DFT results

[r2SCAN+rVV10] Sc2GeSiO7 (space group Cm), +1.6% biaxial strain in the (001) plane: volume = 12.1 Å³ per atom
[rev-vdW-DF2] CuMnSeTe (space group Fmm2) (remark: not the ground state): formation energy = -0.15 eV per atom
[DFT (PBE)] TiZrHfSe6, sheet: ionization potential = 5.39 eV
[SevenNet-l3i5 (machine-learned potential)] trigonal CrWTa2P4 (space group No. 156): volume = 14.9 Å³ per atom
[DFT (PBEsol)] tetragonal WCuBa2O6 (space group No. 139): net magnetic moment = 0.09 μB per atom
[DFT (PBEsol)] γ-copper(I) bromide: volume = 21.8 Å³ per atom [measured: volume = 23.03 Å³/atom (diffraction)]
[DFT-LDA] monoclinic LiSbBr4 (space group No. 10), at 1 GPa: lattice constant a = 6.071 Å, lattice constant b = 3.955 Å, lattice constant c = 6.551 Å, density = 4.738 g/cm³, mean distance to the nearest neighbour = 2.649 Å, mean distance from the Li site to its 6 nearest neighbours = 2.622 Å
[SevenNet-0 (machine-learned potential)] trigonal TiHfSO (space group No. 156): formation energy = -1.73 eV per atom
[DFT (PBE)] hexagonal Mn6ZrSi6 (space group No. 191): largest spin moment on one atom = 1.830 μB
[DFT (PBE)] Al5PAs3Sb (space group Imm2), +2.4% biaxial strain in the (001) plane, other dimensions held: energy relative to the unstrained cell = 12.16 meV/atom, mean in-plane stress, positive in tension = 3.231 GPa
[DFT-LDA] Pb4Sn3Se7 (space group R3m): volume = 26.7 Å³ per atom
[PET-OMAD-S (machine-learned potential)] wurtzite gallium antimonide, under biaxial strain of -3% in the (10-10) plane, other dimensions fixed: lowest optical phonon at the zone centre (negative if imaginary) = 32.68 cm⁻¹
[TPSS] monoclinic SnSiO4 (space group No. 14): hole mass (harmonic mean over directions) = 1.426 m_e
[DFT-LDA] MoCr2Si6 (space group C222): calculated smallest direct gap = 0.371 eV
[DFT (PBEsol)] tetragonal Cd2SeTe (space group No. 115): bulk modulus = 46 GPa
[DFT-LDA] monoclinic Nb2HfC3 (space group No. 12), C2/m ordered phase, 39% dissimilar pairs: density of states within about 0.4 eV of the Fermi level = 0.314 states/eV per atom
[PET-OMat-S (machine-learned potential)] LaAu (space group Cmcm): formation energy = -0.85 eV per atom
[PW91] Sc2MnS4 (space group Fd-3m), -0.8% uniaxial strain along [001]: calculated band gap = 0.65 eV
[DFT (PBEsol)] Ga3AlIn2N6 (space group P31m), +3% uniaxial strain along [1-100], other dimensions held: hole mass (harmonic mean over directions) = 0.344 m_e, energy relative to the unstrained cell = 9.708 meV/atom, uniaxial stress, positive in tension = 8.127 GPa
[r2SCAN meta-GGA] tetragonal Zn2HgMgTe4 (space group No. 115), -2.25% [100] uniaxial strain, lateral dimensions fixed: lowest optical phonon at the zone centre (negative if imaginary) = 24.91 cm⁻¹
[PBE+D3(BJ)] monoclinic In2SeS (space group No. 6), -3% [100] uniaxial strain, lateral dimensions fixed: calculated smallest direct gap = 0.725 eV
[r2SCAN meta-GGA] Na2CoC2O6 (space group P-1): largest spin moment on one atom = 2.720 μB
[BLYP] VTaO4 (space group I41md): net magnetic moment = 0.33 μB per atom
[r2SCAN+D3(BJ)] 1T-platinum ditelluride, +2% uniaxial deformation along [0001]: lowest optical phonon at the zone centre (negative if imaginary) = 107.6 cm⁻¹
[revPBE] orthorhombic MoW (space group No. 65) (remark: doubtful): mean Fermi velocity = 7.685 10⁵ m/s
[DFT (PBE)] monoclinic Pd2PtWSi4 (space group No. 6), constrained to the CoPtPd2Si4 lattice: mean distance to the nearest neighbour = 2.442 Å, mean distance from the W site to its 6 nearest neighbours = 2.480 Å
[rev-vdW-DF2] trigonal Mo4SSeTe6 (space group No. 156): formation energy = -0.37 eV per atom
[DFT (PBE)] monoclinic AlGaIn2S6 (space group No. 8) (remark: doubtful): hole mass (harmonic mean over directions) = 0.701 m_e
[revPBE] tetragonal Cu2La2SrO6 (space group No. 139), -2% uniaxial deformation along [100]: density of states within about 0.4 eV of the Fermi level = 0.164 states/eV per atom
[DFT (PBEsol)] Cd5ZnO6 (space group P-3m1), +1.5% biaxial strain in the (0001) plane: strain normal to the (0001) plane = -1.576 %
[r2SCAN meta-GGA] Cu2FeNiO4 (space group P2/c): largest spin moment on one atom = 4.020 μB
[DFT (PBE)] CsLiZnF4 (space group P4/mmm): volume = 17.2 Å³ per atom